At the PET-OMAD-S (machine-learned potential) level, Al2Ti4CN in P-31m (under an applied pressure of 5 GPa) shows a volume per atom of 12.8 Å³ per atom.
According to r²SCAN, CoVGe in Pnma (-1.6% (001) biaxial strain) has a volume per atom of 12.4 Å³ per atom.
At the r²SCAN level, ScCa3NSb2 in Immm (uniaxial [010] strain of -0.5%) shows a volume per atom of 24.3 Å³ per atom.
According to GGA-PBEsol, Mg4Na2KCsP4 in I4mm has a volume per atom of 24.8 Å³ per atom.
At the r2SCAN+rVV10 level, SrCa3Ni4 in P3m1 shows a volume per atom of 25.2 Å³ per atom.
According to r²SCAN, HgTa8 in I4/mmm (uniaxial [110] strain of +2.4%) has a volume per atom of 18.5 Å³ per atom.
According to r2SCAN+D3(BJ)-ATM+SOC, C10H14O4Pt in P-1 (under an applied pressure of 4 GPa) has a volume per atom of 7.7 Å³ per atom. In the lab, C10H14O4Pt (P-1) at ambient pressure shows a volume of 9.54 Å³/atom (200 K, diffraction).
At the PET-OMAD-S (machine-learned potential) level, β-brass (ZnCu) (+0.75% (111) biaxial strain) shows a volume per atom of 12.5 Å³ per atom. In experiments on unstrained ZnCu (Pm-3m), the volume is 12.77 Å³/atom (diffraction).
At the HSE06 level, TaLaN2O in Fmmm (+1.5% (100) biaxial strain) shows a volume per atom of 13.3 Å³ per atom.
At the r²SCAN level, ZrTiZnGa in I-4m2 (-1.2% biaxial strain in the (001) plane) shows a volume per atom of 16.8 Å³ per atom.
According to r2SCAN+SOC, M-fergusonite NbLuO4 (uniaxial [010] strain of -1%) has a volume per atom of 11.8 Å³ per atom.
According to revTPSS, NbGe7C8 in P3m1 has a volume per atom of 12.5 Å³ per atom.
According to HISS, Cr3C2 in Cmcm has a volume per atom of 8.4 Å³ per atom. As measured, Cr3C2 (Pnma) has a volume of 9.02 Å³/atom (diffraction).
According to GGA-PBEsol, AlPb4Ca5 in P4/mmm has a volume per atom of 28.0 Å³ per atom.
According to GFN1-xTB (tight binding), GeSi4 in I4_1/amd has a volume per atom of 22.4 Å³ per atom.
At the r2SCAN+D3(BJ) level, C8H7ClO2Ru in P-1 (at 2 GPa) shows a volume per atom of 10.1 Å³ per atom.
According to r²SCAN, NbTaFeO6 in Cm (moments aligned in the same direction) has a volume per atom of 12.4 Å³ per atom.
At the GGA-PBEsol level, IrCoTa2Si2 in P-4m2 shows a volume per atom of 15.8 Å³ per atom.
According to r²SCAN, TlNO2 in P3_121 (+2.4% (0001) biaxial strain) has a volume per atom of 16.8 Å³ per atom.
According to r²SCAN, Zn4SeTe2S in Cm (uniaxial [001] strain of +0.8%) has a volume per atom of 24.8 Å³ per atom.
At the r2SCAN+rVV10 level, CS2 in P4_2/mnm (+0.75% (001) biaxial strain) shows a volume per atom of 26.3 Å³ per atom.
According to GGA-PBEsol, In2NiCo4Ru in R-3m has a volume per atom of 13.0 Å³ per atom.
According to r²SCAN, CuUKS3 in Cmcm has a volume per atom of 23.9 Å³ per atom. In experiments on it, the volume is 23.66 Å³/atom (293 K, diffraction).
At the PET-MAD-S 1.6 (machine-learned potential) level, InTlNa2I4 in Imma shows a volume per atom of 37.9 Å³ per atom.
At the EAM (force field) level, Pt7Fe2 in P-62m shows a volume per atom of 14.0 Å³ per atom.
According to r²SCAN, Mo3Ru in P2_1/m has a volume per atom of 15.4 Å³ per atom.
At the PET-OMat-S (machine-learned potential) level, PtPdSi2 in P4mm (uniaxial [100] strain of -0.5%) shows a volume per atom of 14.7 Å³ per atom.
At the HSE06 level, C3H9Br2IO in C2/c shows a volume per atom of 15.8 Å³ per atom.
At the PET-OMat-S (machine-learned potential) level, GaZnMg in P6_3/mmc shows a volume per atom of 18.1 Å³ per atom.
At the GGA-PBEsol level, Ta6CuC3S6 in C2/m shows a volume per atom of 14.9 Å³ per atom.
At the r²SCAN level, Nb3Cu4 in I4/mmm shows a volume per atom of 14.6 Å³ per atom.
At the r2SCAN+rVV10 level, LiRb2NF6 in Fm-3m shows a volume per atom of 12.7 Å³ per atom.